## KCrC4H4O10 (C2/m)
PBEsol+DMFT results
largest long-lived d-shell local moment in the paramagnetic state: 2.957 μB
largest instantaneous d-shell moment m_inst: 3.091 μB

## intermetallic Fe3Co3Pt2Ni2 (Pm)
r2SCAN meta-GGA results
electronic density of states near the Fermi level (within about 0.4 eV): 0.643 states/eV per atom
DOS spin polarization near E_F: -60.47 %
largest on-site spin moment: 3.017 μB

## Cs3MnH5 (cesium manganese hydride) (I4/mcm), H_i[0] center, 36-atom supercell
mBEEF results
cell spin magnetic moment: 19 μB
largest on-site spin moment: 4.345 μB

## Hf2TiCu4Si4 (hafnium titanium copper silicide) (C2/m), Cu_Si[0] center (next to 6 Cu, 2 Hf and 1 Ti), 33-atom supercell
DFT (PBEsol) results
electronic density of states near the Fermi level (within about 0.4 eV): 0.429 states/eV per atom

## HfTiZnN (Cmcm)
HSE06 hybrid DFT results
heat of formation: -1.12 eV atom⁻¹

## Bi3SbSe2Te4 (Pm)
TM results
remark: doubtful: it includes the strain energy of another functional's geometry
enthalpy of mixing ΔH_mix from the R-3m end members Sb2SeTe2 and Bi2SeTe2: 2.231 meV atom⁻¹

## Sc2Al3InTe8 (C2/m)
BEEF-vdW results
remark: doubtful: it includes the strain energy of another functional's geometry
heat of formation: -0.57 eV atom⁻¹

## MgCd2Zn2O5 (magnesium cadmium zinc oxide) (I-4m2), Vac_O[0] center (next to 4 Zn), relative to the pure elements, supercell of 50 atoms
MACE-MPA-0 (machine-learned potential) results
defect formation enthalpy ΔH_f: 4.22 eV

## intermetallic Ag5Al3(11-20) (R3m), film 5.8 angstroms in thickness
HSE06 hybrid DFT results
electronic density of states near the Fermi level (within about 0.2 eV): 0.214 states/eV per atom

## RhCo3Ni2 (P3m1), (11-20) surface, 7.6 Å film
r2SCAN meta-GGA results
electronic density of states near the Fermi level (within about 0.2 eV): 0.937 states/eV per atom
DOS spin polarization near E_F: -55.45 %
largest on-site spin moment: 2.175 μB

## Nb2Ni3Si (P63/mmc), (10-10) surface, 8.3 Å film
r2SCAN meta-GGA results
electronic density of states near the Fermi level (within about 0.2 eV): 1.203 states/eV per atom

## CuCNS (P6_3mc), Rh_Cu center, site fraction 1/8
DFT (PBEsol) results
calculated widest gap in the density of states around E_F: 1.335 eV
calculated E_LUMO − E_HOMO: 0.000 eV
lab value: undoped CuCNS (P63mc): band gap 3.6 eV

## stannite Cu2CdSnS4 (I-42m), Pt substituting for Cd, 1 in 4
r2SCAN meta-GGA results
ΔE_sub: 2.09 eV

## InB3N4 (P3m1)
WC results
remark: doubtful: it includes the strain energy of another functional's geometry
heat of formation: -0.59 eV atom⁻¹

## thiodithiazyl dichloride (P2_1), 2D slab, number of layers: 1
r²SCAN+D4 results
remark: doubtful
EA: 4.59 eV

## K2CaMgAs2 (potassium calcium magnesium arsenide) (P-4m2), Si_As center, site fraction 1/8
r2SCAN meta-GGA results
remark: doubtful
largest on-site spin moment: 0.453 μB

## ScRhCuSi2 (scandium rhodium copper silicide) (I-4m2), Cu_Rh[0] center, relative to the pure elements, supercell of 25 atoms
DFT-LDA results
remark: doubtful: it includes the strain energy of another functional's geometry
defect formation enthalpy ΔH_f: 1.05 eV

## SnPtO4 (tin platinum oxide) (Cmmm), (1 0 0) surface, film 13.1 angstroms in thickness
HSEsol results
remark: doubtful: it includes the strain energy of another functional's geometry
surface energy per unit area: 1.90 J/m²

## ZrHf4S5Se5 (Cm), 2D slab, number of layers: 2
optB88-vdW results
remark: doubtful
EA: 5.41 eV

## Al3Ga2PSb4 (C2)
r2SCAN meta-GGA results
V/N: 27.3 Å3/atom

## Hf3Zr3Ge2P (P-62m)
mBEEF results
heat of formation: -0.89 eV atom⁻¹

## GaCuZnBeSe4 (I-4)
PBE0 results
enthalpy of mixing ΔH_mix from the I-42m end members Be2CuGaSe4 and Zn2CuGaSe4: -3.224 meV atom⁻¹

## dibarium silicide (P31m), Ga_Si center (3-fold site), site fraction 1/9
HSE06 hybrid DFT results
cell spin magnetic moment: 1 μB
largest on-site spin moment: 0.356 μB

## InGaS3 (indium gallium sulfide) (P6_1), vanadium at the Ga position, site fraction 1/6
MS0 results
cell spin magnetic moment: 2 μB
largest on-site spin moment: 1.825 μB